First-principles data

Zn2Na2O3 (#96); HSE06@PBE; theoretical min. direct gap: 3.020 eV
WMoS2Te2 (P3m1); rVV10; theoretical min. direct gap: 1.157 eV
Ge3Si3N8 (P-6), +2.4% biaxial strain in the (11-20) plane; DFT-PBE; theoretical min. direct gap: 2.613 eV
stishovite (silica), +3% uniaxial deformation along [100], cell otherwise fixed; HSE06@PBE; theoretical min. direct gap: 7.107 eV; vs experimental value: unstrained SiO2 (P42/mnm): optical gap = 8.75 eV (single crystal, 290 K, optical absorption threshold)
Hf2AlLiO6 (#25); PBE0@PBE; theoretical min. direct gap: 5.091 eV
SnGe2Se3 (#156); DFT-HSE06; theoretical min. direct gap: 0.377 eV
Li4LaNbN4 (P2/m); DFT-r2SCAN; theoretical min. direct gap: 1.159 eV
Sn3ZrS8 (#166); DFT-HSE06; theoretical min. direct gap: 1.606 eV
SnSi3C4 (P-43m), +1.6% uniaxial strain along [111]; GW (G0W0 from PBE); theoretical min. direct gap: 2.406 eV
HgCdTe2 (#26), +3.6% uniaxial deformation along [100], cell otherwise fixed; DFT-r2SCAN; theoretical min. direct gap: 0.183 eV
GeSiN2O (#8), (001) plane strained biaxially by -1.5%; HSE06@PBE; theoretical min. direct gap: 5.552 eV
antifluorite lithium selenide; GW (G0W0 from PBE); theoretical min. direct gap: 4.914 eV
Al3YN4 (#65), (001) plane strained biaxially by +1.5%; PBE0@PBE; theoretical min. direct gap: 3.716 eV
CO2 (carbon dioxide) (#5), (001) plane strained biaxially by -4.5%; HSE06@PBE; theoretical min. direct gap: 10.31 eV
marcasite-type iron diselenide; TPSS (remark: doubtful); theoretical min. direct gap: 1.044 eV
AlLuSc2O6 (#187), at p = 16 GPa; DFT (LDA); theoretical min. direct gap: 3.498 eV
AlGa2Sb3 (#156), (10-10) plane strained biaxially by +1%; HSEsol; theoretical min. direct gap: 0.811 eV
HfTiO4 (hafnium titanate) (#119); DFT-r2SCAN; theoretical min. direct gap: 2.923 eV
In2GaAlN4 (P3m1); DFT-PBEsol; theoretical min. direct gap: 0.523 eV
MoWSeTe3 (#156), (0001) plane strained biaxially by -0.5%; HSE06@PBE (remark: doubtful: the step to a band edge, which was taken from another method's bands, may not hold here); theoretical min. direct gap: 1.325 eV
TiAl2PbO6 (#155); DFT (LDA); theoretical min. direct gap: 1.310 eV
Ag2CaGeO4 (#121); DFT (LDA); theoretical min. direct gap: 0.354 eV
Zn3MgO4 (#156), (11-20) plane strained biaxially by -2.4%; AM05; theoretical min. direct gap: 1.275 eV; vs experimental value: Mg0.25Zn0.75O (alloy, wurtzite, P63mc): band gap = 3.8 eV (film, 300 K, optical absorption)
4H-zinc sulfide (#186), (0001) plane strained biaxially by -1.6%; DFT-PBE; theoretical min. direct gap: 2.058 eV; vs experimental value: unstrained ZnS (4H, P63mc): band gap = 3.85 eV
Cs2Pt (P63/mmc); DFT-HSE06; theoretical min. direct gap: 2.577 eV
Sr3MgNb2O9 (strontium magnesium niobate) (#164), +1% uniaxial deformation along [11-20], cell otherwise fixed; WC; theoretical min. direct gap: 2.837 eV
Cd2SSe (#8); HSEsol; theoretical min. direct gap: 1.599 eV
wurtzite lithium chloride; GW (G0W0 from PBE); theoretical min. direct gap: 8.922 eV; vs experimental value: LiCl (NaCl structure, Fm-3m): band gap = 9.4 eV
Cd3Se2Te (#36), (010) plane strained biaxially by +1%; DFT-r2SCAN; theoretical min. direct gap: 0.791 eV
WSSe, sheet, under an in-plane biaxial strain of +2%; SCAN; theoretical min. direct gap: 1.578 eV
NbTaLi2O6 (#148), uniaxially strained by +2% along [1-100]; DFT-PBE; theoretical min. direct gap: 3.003 eV
β-silicon nitride, applied [11-20]–[1-100] shear of +4.5%; PBE+D3; theoretical min. direct gap: 4.510 eV; vs experimental value: unstrained Si3N4 (c (cubic), Fd-3m): band gap = 4.8 eV